DFT results

According to DFT-LDA, VAl₂F₄ (#139) (remark: doubtful: it includes the strain energy of another functional's geometry) has a ΔEf of -2.2 eV/atom.
According to vdW-DF-cx, Ir₃Ge (#140) has a DOS near EF (about ±0.4 eV) of 0.646 states/eV per atom.
At the TM level, HfZrTi₂N₂ (#6) shows a ΔEf of -1.3 eV/atom.
According to HSE, Mg2STe (I-42d) (at 1 GPa) has a theoretical minimum direct band gap of 3.447 eV.
According to HSE06+D3, SiH₃Cl (#36) (under an applied pressure of 4 GPa) has a theoretical minimum direct band gap of 6.574 eV.
Measurements on AuSn4 (Ccce) find a = 6.516 Å (298 K, Bond X-ray diffractometry, on the paper's own axes). Measurements on unstrained AuSn4 (η, PtSn4 type, Aea2) find a density of 9.2 g/cm³. According to r²SCAN, eta-AuSn₄ (#68) ((001) biaxial strain, ε = +1.6%) has an a of 6.594 Å, a b-axis length of 12.22 Å, a unit-cell parameter c of 6.435 Å, a crystallographic density Dx of 8.602 g/cm3, a mean nearest-neighbor separation of 2.905 Å and a shortest Au–neighbor distance in the first coordination shell of 2.905 Å.
At the rev-vdW-DF2 level, CsCl-type RuAl shows a DOS near EF (about ±0.2 eV) of 0.793 states/eV per atom and an average Fermi velocity of 5.585 10⁵ m/s.
At the r²SCAN level, MgZnCdSe₂Te (#1) shows an atomic volume of 28 Å³/atom.
According to r²SCAN, Ba2Sr2P2O (I4/mmm) has a ΔEf of -1.8 eV/atom.
At the r²SCAN level, TaCo₃ (#59) shows a DOS near EF (about ±0.2 eV) of 0.719 states/eV per atom, a spin polarisation near the Fermi level of -50.72 % and a maximum atom-resolved spin moment of 1.498 Bohr magnetons.
At the PET-MAD-S 1.6 (machine-learned potential) level, CaLa2PtN (P4/mmm) shows a ΔEf of -1.0 eV/atom.
According to DD-RSH-CAM, B₃P₂Sb (#44) (uniaxially strained by +3.6% along [100]) has a theoretical minimum direct band gap of 1.403 eV.
At the DFT-LDA level, Fe₂AlGe (#225) shows a ΔEf of -0.4 eV/atom.
According to r²SCAN, Ca₄N₂ClI (#166) has a ΔEf of -1.6 eV/atom.
According to HISS, Pd₄PtAg₄ (#139) (uniaxially strained by +2% along [001]) has a DOS near EF (about ±0.2 eV) of 0.330 states/eV per atom, a total energy per atom referenced to zero strain of 1.376 meV atom⁻¹ and a longitudinal stress in uniaxial tension (+) or compression (−) of 1.192 GPa.
At the PET-OMAD-S (machine-learned potential) level, GeSi₇ (#156) ((101̄0) biaxial strain, ε = -1%) shows an atomic volume of 20 Å³/atom.
According to HSE, BaLaMnO₄ (#107) has a net magnetic moment μ of 0.6 Bohr magnetons per atom.
According to GGA-PBEsol, KRb₂YI₆ (#148) has a theoretical bandgap energy of 3.4 eV.
At the PBEsol+SOC level, Fe₈SbAs₂P (#44) shows a net magnetic moment μ of 1.1 Bohr magnetons per atom.
According to HSE, BaTiRuAs₂ (#119) (remark: doubtful: it includes the strain energy of another functional's geometry) has a ΔEf of -1.0 eV/atom.
At the GGA-PBEsol level, AlGe₂Sb (#122) ((001) plane strained biaxially by +1.6%, remaining dimensions unchanged) shows a lowest zone-center optical phonon frequency (negative if imaginary) of 60.98 cm⁻¹.
At the GGA-PBEsol level, InAl2PAs2 (Imm2) (at 1 GPa) shows a theoretical bandgap energy of 1.4 eV.
At the GGA-PBEsol level, LaYCu₂S₄ (#164) ((112̄0) plane strained biaxially by +1.5%, remaining dimensions unchanged) (remark: without LO-TO splitting) shows a highest optical phonon frequency at Γ of 418 cm⁻¹.
According to r²SCAN, InAl₅N₆ (#146) has a stiffness matrix element C33 of 359.5 GPa, a stiffness matrix element C44 of 104.9 GPa, a Poisson's ratio (Voigt–Reuss–Hill average) of 0.255, a HV (empirical estimate) of 17.46 GPa, a polycrystalline longitudinal sound velocity of 9.219 km/s and a transverse acoustic velocity vT in polycrystalline form of 5.284 km/s.